| compound | symmetry | case | method | calculated energy gap [eV] | experimental value |
|---|---|---|---|---|---|
| PtHfS₄ | P2/m, #10 | (001) plane strained biaxially by +1.6%, remaining dimensions unchanged | GLLB-SC | 1.1 | - |
| GaB5N3Sb3 | P-6m2 | - | rev-vdW-DF2 | 0.0 | - |
| ordered W₀.₅Mo₀.₅S₁.₅Se₀.₅ | Cm, #8 | shear strain of +6.75% between the [001] and [010] directions | r2SCAN+D3(BJ) | 1.1 | - |
| RuHfSr₂O₆ | C2/m, #12 | - | PW91 | 0.0 | - |
| vysotskite (palladium sulfide) | - | external pressure of 6 GPa | HSE03 | 0.7 | PdS (P42/m) at ambient pressure: optical gap 1.6 eV (at an unstated temperature) |
| Cu2AlGaS4 | I-4 | -3% biaxial strain in the (001) plane | PBE0 | 3.2 | - |
| ordered GaTe₀.₇₅S₀.₂₅ | P3m1, #156 | - | PBE0@PBE | 1.2 | - |
| ordered Mg₀.₅Zn₀.₅Sn₀.₅Si₀.₅O₃ | R3, #146 | - | PBE0@PBE | 5.2 | - |
| MgZnO2 | R3m | +1.6% biaxial strain in the (0001) plane | GLLB-SC | 3.7 | MgZnO2 (alloy, P63mc): band gap 4.5 eV (film) |
| ScGaAl2N4 | P3m1 | -1.5% biaxial strain in the (0001) plane | GW (G0W0@PBEsol) | 4.4 | - |
| Al₂GaNAs₂ | Imm2, #44 | - | LDA | 0.0 | - |
| KLiTe | P4/nmm | +3% biaxial strain in the (001) plane, other dimensions held | HSEsol | 3.1 | - |
| Hg₆S₂Se₃Te | P3m1, #156 | biaxially strained by +2% in the (0001) plane | HSE06 | 0.0 | - |
| InAu7O4 | C2/m | +2% biaxial strain in the (100) plane | LDA | 0.4 | - |
| WMoO6 | P21/m | -3% uniaxial strain along [001] | HSE06@PBE | 2.7 | - |
| löllingite-type ruthenium diarsenide | - | external pressure of 4 GPa | r²SCAN | 0.6 | RuAs2 (Pnnm) at ambient pressure: band gap 0.69 eV (powder, temperature-dependent resistivity) |